DFT results

Q: What does PET-OMat-S (machine-learned potential) give for orthorhombic Y3Pt2PdIn2Sn [Amm2]?
A: The volume is 21.9 Å³/atom.

Task: estimate the r2SCAN meta-GGA result for trigonal Fe3Co2Ni [P3m1] (remark: not the ground state; doubtful).
Answer: volume 11.4 Å³/atom

Q: What does r2SCAN meta-GGA give for Ag5CuAu2 [Pmm2]?
A: The volume is 16.7 Å³/atom.

Q: What does HSE06 hybrid DFT give for tetragonal Cs2AlF5 [P4/mmm]?
A: The volume is 21.2 Å³/atom.
Experimentally, Cs2AlF5 (Pmn21) has a volume of 19.29 Å³/atom (295 K, diffraction).

Task: estimate the DFT (PBEsol) result for Nb3V3CoRh [R3].
Answer: volume 14.5 Å³/atom

Task: estimate the SevenNet-l3i5 (machine-learned potential) result for monoclinic SrYCuS3 [P2_1/m].
Answer: volume 22.9 Å³/atom

Task: estimate the DFT (PBEsol) result for tetragonal Nb3IrPt2 [P4/mmm].
Answer: volume 15.7 Å³/atom

Task: estimate the r2SCAN+rVV10 result for monoclinic Hf2TiS5Se [Cm].
Answer: volume 21.9 Å³/atom

Q: What does PET-MAD-S 1.6 (machine-learned potential) give for orthorhombic Bi3SbS6 [Cmc2_1]?
A: The volume is 27.3 Å³/atom.

Q: What does r2SCAN meta-GGA give for Ti4CuPt3Al8 [I4/mmm]?
A: The volume is 15.1 Å³/atom.

Q: What does DFT (PBEsol) give for trigonal Ba3TaNbCrO9 [P3m1]?
A: The volume is 13.0 Å³/atom.

Q: What does r2SCAN meta-GGA give for tetragonal SrRhCoSn2 [P4/nmm]?
A: The volume is 21.1 Å³/atom.